B2FeNi [Imma], biaxial ε∥ = +3%, (001) plane | SevenNet-l3i5 (machine-learned potential) | cell volume per atom: 8.4 Å³/atom
CoIn [Pm-3m] | DFT (PBEsol) | computed VBM–CBM gap: 0.00 eV
Pb4SSe2Te [Cm] | MACE-MPA-0 (machine-learned potential) | lowest q = 0 optical phonon frequency ν_opt (minus sign if imaginary): 19.02 cm⁻¹
Mg2S3SeZn2 [P3m1] | DFT (PBEsol) (remark: without LO-TO splitting) | highest phonon wavenumber at q = 0 (without LO–TO splitting): 388 cm⁻¹
InGaS2, sheet, +1% biaxial strain in its plane | RPBE (remark: doubtful) | hole effective mass mh* harmonically averaged over directions: 2.691 mₑ
marcasite-type RuSb2 [Pnnm], biaxial ε∥ = +0.75%, (100) plane | PET-OMat-S (machine-learned potential) | E(ε) − E(0): 1.214 meV/atom | average in-plane normal stress (+ tensile, − compressive): 1.205 GPa
O2PbSnTe [I4mm] | optB88-vdW | computed VBM–CBM gap: 0.00 eV
Ba3O9SrTa2 [P63/mmc] | DFT (PBE) (remark: doubtful: it includes the strain energy of another functional's geometry) | ΔEf: -2.98 eV per atom
cubic O3W, uniaxially strained by -2% along [001] | MACE-MPA-0 (machine-learned potential) | cell volume per atom: 14.1 Å³/atom; vs observed: unstrained O3W (P21/c): volume = 13.22 Å³/atom (diffraction)
AlTi [P-6m2] | DFT (PBE) (remark: doubtful) | magnetic moment per atom: 0.05 μB per atom
ordered Ge1.5Si1.5N4 [Cc], biaxial ε∥ = +3%, (001) plane | CHGNet 0.3.0 (machine-learned potential) | cell volume per atom: 12.2 Å³/atom
AlAs5In5P [Pm] | PBE+D3(BJ) (remark: doubtful: it includes the strain energy of another functional's geometry) | ΔEf: -0.19 eV per atom